hexagonal Mg$_2$Si in P$\bar{6}$2m, no. 189
functional: vdW-DF2
calculated band gap: 0.0 eV
measured: Mg2Si (Fm-3m): band gap = 0.77 eV (extrapolated to 0 K)

monoclinic SrPb$_3$O$_4$ in Pm, no. 6
functional: r2SCAN
remark: doubtful: it includes the strain energy of another functional's geometry
formation energy: -1.7 eV per atom

Ba2ZnGe in Amm2
functional: PBEsol
bulk modulus: 25 GPa

hexagonal TaMo$_2$C in P6$_3$/mmc, no. 194
functional: r2SCAN
lattice constant a: 3.017 Å
lattice constant c: 14.26 Å
density: 11.37 g/cm³
mean distance to the nearest neighbour: 2.317 Å

tetragonal YMnRuSi$_2$ in I$\bar{4}$m2, no. 119
functional: r2SCAN
net magnetic moment: 0.6 μB per atom

triclinic Ta$_8$MnMo in P$\bar{1}$, no. 2, P = 2.5 GPa
functional: optB88-vdW
calculated band gap: 0.0 eV

rhombohedral Sc$_6$WO$_{12}$ in R$\bar{3}$, no. 148, at the lattice parameters of Ti$_6$WO$_{12}$
functional: r2SCAN+D3(BJ)
calculated band gap: 3.6 eV

tetragonal Mg$_2$ScPb in P4/mmm, no. 123, at the lattice parameters of Mg$_2$ScSn
functional: LDA
density of states within about 0.2 eV of the Fermi level: 0.405 states/eV per atom
mean Fermi velocity: 6.010 10⁵ m/s

WNi2 in Immm, +2% biaxial strain in the (001) plane, other dimensions held
functional: r2SCAN
remark: without LO-TO splitting
highest zone-center phonon frequency: 258 cm⁻¹

Lu3N2 in R-3m
functional: HISS
density of states within about 0.2 eV of the Fermi level: 0.475 states/eV per atom

hexagonal Hf$_2$GaC in P6$_3$/mmc, no. 194
functional: r2SCAN+SOC
formation energy: -0.9 eV per atom

rhombohedral NaScSeTe in R3m, no. 160
functional: PBEsol
volume: 25 Å³ per atom

CaNi2Cd in R-3m
functional: MACE-MPA-0 (machine-learned potential)
formation energy: -0.1 eV per atom

monoclinic SrCaLaTaO$_6$ in Cm, no. 8
functional: r2SCAN
mean electron effective mass: 0.89 electron masses

Ga2Al2BSb5 in R3m
functional: LDA
formation energy: 0.1 eV per atom

Rb2Li2ThO4 in C2/m, +2.25% biaxial strain in the (010) plane
functional: HSE06
calculated smallest direct gap: 4.876 eV

rhombohedral CdMg$_6$S$_7$ in R3m, no. 160
functional: PBEsol
volume: 23 Å³ per atom

monoclinic K$_2$H$_2$S in C2/c, no. 15
functional: SCAN+rVV10
mean electron effective mass: 0.73 electron masses

monoclinic SrBa$_2$Br$_5$Cl in Cm, no. 8
functional: AM05
remark: doubtful
hole mass (harmonic mean over directions): 0.957 m_e

cubic Rh$_4$Sn$_3$Pb$_5$ in P$\bar{4}$3m, no. 215, +1.2% axial strain in the [110] direction
functional: HSE06
energy relative to the unstrained cell: 0.616 meV/atom
uniaxial stress, positive in tension: 0.873 GPa

cubic Ca$_2$PdAu in Fm$\bar{3}$m, no. 225, biaxial ε$_∥$ = -0.5%, (110) plane
functional: r2SCAN
volume: 22 Å³ per atom

tetragonal ScHfZnGa in P4mm, no. 99
functional: rev-vdW-DF2
density of states within about 0.2 eV of the Fermi level: 0.371 states/eV per atom
mean Fermi velocity: 2.766 10⁵ m/s

monoclinic GaAt$_3$ in C2/m, no. 12
functional: r2SCAN+D3(BJ)
calculated band gap: 0.8 eV

trigonal TiSnPtS$_6$ in P3m1, no. 156, strained +3.6% in shear between [1$\bar{1}$00] and [11$\bar{2}$0]
functional: r2SCAN+D3(BJ)
mean distance to the nearest neighbour: 2.440 Å
shortest distance from S to its first shell of neighbours: 2.375 Å
longest distance from S to its first shell of neighbours: 2.559 Å

Y2RuTe in R-3m
functional: PBEsol
remark: without LO-TO splitting
highest zone-center phonon frequency: 187 cm⁻¹

cubic WMo$_2$Cr in F$\bar{4}$3m, no. 216, -2.25% (001) biaxial strain, out-of-plane dimension fixed
functional: r2SCAN
mean distance to the nearest neighbour: 2.632 Å
shortest distance from Mo to its first shell of neighbours: 2.632 Å
longest distance from Mo to its first shell of neighbours: 2.632 Å

tetragonal Zr$_3$NbAg$_2$ in P4/mmm, no. 123
functional: MACE-MPA-0 (machine-learned potential)
lowest optical phonon at the zone centre (negative if imaginary): 62.37 cm⁻¹

tetragonal Y$_6$Pd$_2$LiZn$_3$ in I4mm, no. 107
functional: r2SCAN
remark: without LO-TO splitting
highest zone-center phonon frequency: 341 cm⁻¹

ScKTe2 in P-421m
functional: HSE06
remark: without LO-TO splitting
highest zone-center phonon frequency: 278 cm⁻¹

rhombohedral Nb$_6$CN$_5$ in R32, no. 155
functional: PET-OMat-S (machine-learned potential)
remark: without LO-TO splitting
highest zone-center phonon frequency: 662 cm⁻¹

rhombohedral InAl$_4$SbAs$_4$ in R3m, no. 160, biaxial ε$_∥$ = +1%, (11$\bar{2}$0) plane
functional: PET-OMAD-S (machine-learned potential)
remark: without LO-TO splitting
highest zone-center phonon frequency: 355 cm⁻¹

GaB2Sb3 in P3m1
functional: PET-OMAD-S (machine-learned potential)
mean lattice thermal conductivity at 300 K: 26.24 W/(m K)
lattice thermal conductivity across the c axis at 300 K: 31.66 W/(m K)
lattice thermal conductivity along the c axis at 300 K: 15.40 W/(m K)
mean lattice thermal conductivity at 300 K with a single isotope of each element: 27.38 W/(m K)